Q: What does PET-OMAD-S+D3(BJ) (machine-learned potential) give for AgI6K2Lu (Fm-3m)?
A: The cell volume per atom is 38 Å^3/atom.

Task: estimate the PBEsol result for a sheet of Zn2PI (remark: doubtful).
Answer: valence band maximum below the vacuum level 3.9 eV

Q: What does PET-OMAD-S+D3(BJ) (machine-learned potential) give for In3P2Sb (P3m1)?
A: The heat of formation is -0.1 eV per atom.

Q: What does LDA give for PbSSeSn (Pmm2) (-4.5% [001] uniaxial strain, lateral dimensions fixed)?
A: The strain energy is 13.96 meV/atom and the longitudinal stress in uniaxial tension (+) or compression (−) is -4.168 GPa.

Q: What does PBEsol give for Cd2MnTe3 (Cm) (uniaxially strained by +3% along [010])?
A: The cell volume per atom is 32 Å^3/atom.

Q: What does PBEsol give for ordered Ga0.5Al0.5P0.5Sb0.5 (Pmm2)?
A: The lowest zone-center optical phonon frequency (negative if imaginary) is 71.74 1/cm.

Task: estimate the PBEsol result for CoNi3Si8 (Pm-3m).
Answer: cell volume per atom 13 Å^3/atom

Task: estimate the GFN1-xTB (tight binding) result for ordered Si0.5Ge0.5 (P-6m2).
Answer: elastic tensor component C33 147.9 GPa, elastic tensor component C44 32.32 GPa, Voigt-Reuss-Hill Poisson ratio ν_VRH 0.290, empirically predicted hardness H_V 5.767 GPa, polycrystalline longitudinal sound velocity 5.963 km/s and shear sound speed (polycrystalline) 3.240 km/s

Q: What does PET-OMat-S (machine-learned potential) give for ordered GaP0.2As0.8 (R3m)?
A: The cell volume per atom is 23 Å^3/atom.

Task: estimate the rigid-ion Morse (force field) result for titanium orthosilicate (TiSiO4) (F-43m).
Answer: compression modulus 109 GPa

Task: estimate the PBEsol result for perovskite BiO3Sr (remark: doubtful).
Answer: directional harmonic mean hole mass ⟨1/m_h*⟩⁻¹ 0.942 m₀

Task: estimate the PBEsol result for a sheet of Ga2TeSe (remark: doubtful).
Answer: valence band maximum below the vacuum level 5.4 eV

Measurements on unstrained PbTiO3 (I4/m) find a volume of 14.65 Å³/atom (293 K, diffraction).
Task: estimate the SevenNet-l3i5 (machine-learned potential) result for pre-perovskite PbTiO3 (I4/m) (+2.4% biaxial strain in the (001) plane).
Answer: cell volume per atom 16 Å^3/atom

Q: What does SCAN give for TiAl (R-3m)?
A: The cell volume per atom is 17 Å^3/atom.

Task: estimate the PET-OMat-S (machine-learned potential) result for ordered Ba0.5Sr0.5HfO3 (P4/mmm).
Answer: cell volume per atom 14 Å^3/atom

Task: estimate the r2SCAN result for Mo3N4Ta (P2/m).
Answer: density of electronic states g(E) within roughly 0.2 eV on either side of the Fermi level 0.460 states/eV per atom